Crystal, Symmetry, experiment, Theory, Volume per atom [Å³ per atom]
La2Cu4As3P, Amm2, -, MACE-MPA-0 (machine-learned potential), 18.3
PtPdNi2Si2, P4mm, -, r²SCAN, 12.6
Ba2SnGeO6, P21, -, HSE06, 17.8
Cu2BSe3, Cmc21, -, r²SCAN, 18.1
dicalcium plumbide, Pnma, -, PET-OMat-S+D3(BJ) (machine-learned potential), 30.4
ZnCuS2 (zinc copper sulfide), P-4m2, -, PBEsol, 18.0
Mn2Fe4Ni intermetallic, R-3m, -, MEAM (force field), 11.8
scheelite-type thulium vanadate, -, TmVO4 (I41/amd): volume = 12.66 Å³/atom (diffraction), PET-OMat-S (machine-learned potential), 11.8
Sr2Ag2ZrSe5 (strontium silver zirconium selenide), C2/m, -, r²SCAN, 25.4
Sc2Al3Si2 (scandium aluminum silicide), C2/m, -, BEEF-vdW, 17.0
In2AlBSb4, Cm, -, PET-OMAD-S (machine-learned potential), 28.4
Nb4SnSe8, F-43m, -, PBEsol, 22.5
Be2SnSiP4, I-4, -, r²SCAN+rVV10, 18.1
gadolinium(III) telluride, Pnma, -, PET-OMat-S (machine-learned potential), 31.6
TiGe2O6, C222, -, PBEsol, 17.7
HfTiPd4O12 (hafnium titanium palladium oxide), C2/m, -, PBEsol, 10.6
ZrSnSSe3, Pm, -, r²SCAN+D3(BJ), 25.4
RuCo2Ni intermetallic, R3m, -, PET-OMat-S (machine-learned potential), 11.8
Pt2TeSCl4, P1, -, SCAN+rVV10, 23.5
PdNi2Si4 (palladium nickel silicide), R-3m, -, r²SCAN, 13.6
osmium ditelluride, Pnnm, OsTe2 (Pa-3): volume = 21.81 Å³/atom (diffraction), PBEsol, 22.8
Li3CoO (lithium cobalt oxide), R-3m, -, r²SCAN, 11.8
Co2NiAl3 intermetallic, P4/mmm, -, r²SCAN, 11.4
Ti4Ni3PtGe4 (titanium nickel platinum germanide), P-43m, -, PBEsol, 15.3
Ti2CoNiSi2 (titanium cobalt nickel silicide), Pmc21, -, MACE-MPA-0 (machine-learned potential), 13.2
Y2Ag2S2TeSe, P1, -, MACE-MPA-0+D3(BJ) (machine-learned potential), 23.5
Ti3FeCo2 intermetallic, P4/mmm, -, PBEsol, 12.6
SrCaAg6 intermetallic, Pmm2, -, PBEsol, 21.8
Rb2KTaNb2O9, P3m1, -, AM05, 13.2
V5Se2S2, C2/m, -, r²SCAN, 14.9
CsO4Br, I41/amd, volume = 20.42 Å³/atom (diffraction), MACE-MPA-0 (machine-learned potential), 21.8
Y2Ni2Se (yttrium nickel selenide), R-3m, -, PET-OMat-S (machine-learned potential), 20.5